At the DFT (r2SCAN) level, tetragonal lead diselenide (I4/mcm) shows a lattice constant a of 6.477 Å, a lattice constant c of 7.804 Å, a density of 7.409 g/cm³ and a mean distance to the nearest neighbour of 2.652 Å. Measurements on it find a = 6.427, c = 7.703 Å (powder X-ray diffraction).

According to DFT (r2SCAN), rhombohedral In4Ga3P3As4 (R3m) (uniaxially strained by +3% along [0001]) has a lattice constant a of 4.098 Å, a lattice constant c of 73.08 Å, a density of 4.973 g/cm³, a mean distance to the nearest neighbour of 2.504 Å, a shortest distance from As to its first shell of neighbours of 2.485 Å and a longest distance from As to its first shell of neighbours of 2.694 Å.